First-principles data

Within WC, TiVP4O14 in P1 (remark: doubtful: it includes the strain energy of another functional's geometry) is found to have an energy of mixing from VP2O7 and TiP2O7 in the P21 structure of 1.130 meV/atom.
Within GGA-PBE, Mg substituting for Al in YAlO3 in R32 (1 in 8) is found to have a net spin moment of the cell of 0.996 μB and a largest spin moment on one atom of 0.081 μB.
Cd substituting for In in InNa3O2 in Pmmm (1 in 4) was studied in r²SCAN, where its lattice constant a equals 3.385 Å, its lattice constant b equals 4.409 Å, its lattice constant c equals 6.861 Å, its mean distance from the doped site to its 2 nearest neighbours equals 2.008 Å and its change in volume per atom equals 0.401 %.
the CaMg2Sb2 (10-11) surface in P-3m1 (t_film = 17.7 Å) was studied in GGA-PBEsol, where its surface energy equals 0.81 J/m².
A nanosheet of HfTiS2Se2 in Pm (3-layer stack) was studied in r2SCAN+rVV10, where its ionization potential equals 5.67 eV.
zinc-blende boron phosphide in F-43m was studied in r²SCAN, where its volume equals 11.7 Å³ per atom. Experiment gives it a volume of 11.68 Å³/atom (diffraction).
Within GGA-PBE, a (001)-oriented slab of iron diantimonide (FeSb2) (thickness ≈ 8 Å, Co substituted for the outermost Fe) is found to have a net magnetic moment of 0.35 μB per atom.
Within GGA-PBEsol, HfMoZrTiO8 in P2 is found to have a mean distance from Hf to its 6 nearest neighbours of 2.057 Å and a mean distance from Mo to its 6 nearest neighbours of 2.005 Å.
BaAg2Se2 in I4/mmm was studied in GGA-PBE, where its lattice constant a equals 4.244 Å and its lattice constant c equals 14.16 Å.
Within MACE-MPA-0 (machine-learned potential), B6N3AsP2 in P31m is found to have a longitudinal speed of sound in a polycrystal of 9.444 km/s, a transverse speed of sound in a polycrystal of 5.040 km/s and an elastic Debye temperature of 796.2 K.
Within GGA-PBE, ordered Sc0.25Al0.75N in Pm-3m is found to have a density of 4.024 g/cm³, a mean distance to the nearest neighbour of 2.109 Å, a lattice constant a of 4.218 Å, a mean distance from Sc to its 6 nearest neighbours of 2.109 Å and a mean distance from Al to its 6 nearest neighbours of 2.109 Å.
A (10-10) film of Nb2C (about 8 Å thick, with V for the outermost Nb) was studied in GGA-PBE, where its density of states within about 0.2 eV of the Fermi level equals 0.704 states/eV per atom, its spin polarisation near the Fermi level equals 22.98 % and its largest spin moment on one atom equals 1.864 μB.